{"formula": "silver gallium selenide AgGaSe2", "sg": "No. 38", "xc": "DFT (LDA)", "near-Fermi-level density of states (DOS, window half-width ≈ 0.4 eV) [states/eV per atom]": 0.232}
{"formula": "Mg6Zr2NbPb3", "sg": "C2/m", "xc": "DFT-HSE06", "near-Fermi-level density of states (DOS, window half-width ≈ 0.4 eV) [states/eV per atom]": 0.398}
{"formula": "titanium aluminum niobium oxide TiAlNb2O8", "sg": "No. 21", "xc": "TM", "near-Fermi-level density of states (DOS, window half-width ≈ 0.4 eV) [states/eV per atom]": 0.522}
{"formula": "L12 Ni3Al", "xc": "optB88-vdW", "near-Fermi-level density of states (DOS, window half-width ≈ 0.4 eV) [states/eV per atom]": 0.939, "spin polarization P close to the Fermi level [%]": -22.44, "largest local magnetic moment (spin contribution) [μB]": 0.236, "lab value": "ordered moment 0.075 μB (cubic Cu3Au type (L1_2), for Ni, magnetisation)"}
{"formula": "palladium silicide PdSi2", "sg": "No. 225", "xc": "DFT-r2SCAN", "near-Fermi-level density of states (DOS, window half-width ≈ 0.4 eV) [states/eV per atom]": 0.269}
{"formula": "sodium lithium sulfide NaLi2S9", "sg": "No. 44", "xc": "DFT-HSE06", "near-Fermi-level density of states (DOS, window half-width ≈ 0.4 eV) [states/eV per atom]": 0.134}
{"formula": "CsSbN", "sg": "No. 12", "xc": "DFT-PBEsol", "near-Fermi-level density of states (DOS, window half-width ≈ 0.4 eV) [states/eV per atom]": 0.597, "highest phonon frequency at q = 0 for the cell used in the calculation [cm-1]": 1992}
{"formula": "pyrochlore Lu2V2O7", "sg": "Fd-3m", "case": "at 3 GPa", "xc": "revTPSS", "near-Fermi-level density of states (DOS, window half-width ≈ 0.4 eV) [states/eV per atom]": 0.302, "spin polarization P close to the Fermi level [%]": 99.25, "largest local magnetic moment (spin contribution) [μB]": 0.979, "lab value": "Lu2V2O7 (Fd-3m) at ambient pressure: ordered moment 0.97 μB (powder, for V, 5 K, SQUID saturation moment per V)"}
{"formula": "ZrTaV10 intermetallic", "sg": "No. 12", "xc": "optB88-vdW", "near-Fermi-level density of states (DOS, window half-width ≈ 0.4 eV) [states/eV per atom]": 1.632}
{"formula": "Ti2MoC2Si", "sg": "No. 187", "xc": "MS-B86bl", "near-Fermi-level density of states (DOS, window half-width ≈ 0.4 eV) [states/eV per atom]": 0.422}
{"formula": "SrCa3Pb6Ga2 intermetallic", "sg": "No. 160", "xc": "MS-PBEl", "remark": "doubtful", "near-Fermi-level density of states (DOS, window half-width ≈ 0.4 eV) [states/eV per atom]": 0.501}
{"formula": "Mg5CdZn4Sn2 intermetallic", "sg": "No. 139", "case": "+0.8% biaxial strain in the (001) plane", "xc": "DFT-r2SCAN", "near-Fermi-level density of states (DOS, window half-width ≈ 0.4 eV) [states/eV per atom]": 0.323}
{"formula": "Pd2AgZn intermetallic", "sg": "No. 2", "xc": "DFT-r2SCAN", "near-Fermi-level density of states (DOS, window half-width ≈ 0.4 eV) [states/eV per atom]": 0.402, "highest phonon frequency at q = 0 for the cell used in the calculation [cm-1]": 222.8}
{"formula": "La3Bi6SbAs2", "sg": "No. 12", "xc": "DFT-HSE06", "near-Fermi-level density of states (DOS, window half-width ≈ 0.4 eV) [states/eV per atom]": 0.475}
{"formula": "Fe6Pt4NiPd intermetallic", "sg": "No. 139", "xc": "DFT (LDA)", "near-Fermi-level density of states (DOS, window half-width ≈ 0.4 eV) [states/eV per atom]": 0.922, "spin polarization P close to the Fermi level [%]": -38.32, "largest local magnetic moment (spin contribution) [μB]": 2.758}
{"formula": "Ta2Nb2Ru intermetallic", "sg": "No. 139", "xc": "DFT (LDA)", "near-Fermi-level density of states (DOS, window half-width ≈ 0.4 eV) [states/eV per atom]": 0.649}
{"formula": "Hf8Rh2AgAu intermetallic", "sg": "No. 139", "case": "-3% biaxial strain in the (110) plane", "xc": "HISS", "near-Fermi-level density of states (DOS, window half-width ≈ 0.4 eV) [states/eV per atom]": 0.404, "energy relative to the unstrained structure [meV per atom]": 24.04, "mean in-plane normal stress in the tension-positive convention [GPa]": -7.566}
{"formula": "A15 W3Si", "sg": "No. 223", "xc": "DFT-PBEsol", "near-Fermi-level density of states (DOS, window half-width ≈ 0.4 eV) [states/eV per atom]": 0.420, "highest phonon frequency at q = 0 for the cell used in the calculation [cm-1]": 327.9}
{"formula": "MoW2RuCN", "sg": "No. 44", "xc": "DFT-HSE06", "near-Fermi-level density of states (DOS, window half-width ≈ 0.4 eV) [states/eV per atom]": 0.317, "Mo3RuCN–W3RuCN mixing energy (Imm2 endmembers as reference) [meV per atom]": -14.21}
{"formula": "FeCo2In3Ga intermetallic", "sg": "No. 12", "xc": "DFT-r2SCAN", "remark": "doubtful", "near-Fermi-level density of states (DOS, window half-width ≈ 0.4 eV) [states/eV per atom]": 0.475, "spin polarization P close to the Fermi level [%]": -46.58, "highest phonon frequency at q = 0 for the cell used in the calculation [cm-1]": 274.5, "largest local magnetic moment (spin contribution) [μB]": 2.460}
{"formula": "Pb4GeCSn2", "sg": "No. 160", "xc": "DFT-r2SCAN", "near-Fermi-level density of states (DOS, window half-width ≈ 0.4 eV) [states/eV per atom]": 0.312, "highest phonon frequency at q = 0 for the cell used in the calculation [cm-1]": 601.6}
{"formula": "MoCo intermetallic", "sg": "No. 123", "xc": "HSE12s", "near-Fermi-level density of states (DOS, window half-width ≈ 0.4 eV) [states/eV per atom]": 0.504}
{"formula": "Ir4Co intermetallic", "sg": "No. 87", "xc": "vdW-DF-cx", "near-Fermi-level density of states (DOS, window half-width ≈ 0.4 eV) [states/eV per atom]": 1.165, "spin polarization P close to the Fermi level [%]": -3.46, "largest local magnetic moment (spin contribution) [μB]": 1.186}
{"formula": "HfIr3", "sg": "Pm-3m", "xc": "DFT-r2SCAN", "near-Fermi-level density of states (DOS, window half-width ≈ 0.4 eV) [states/eV per atom]": 0.704, "highest phonon frequency at q = 0 for the cell used in the calculation [cm-1]": 203.1}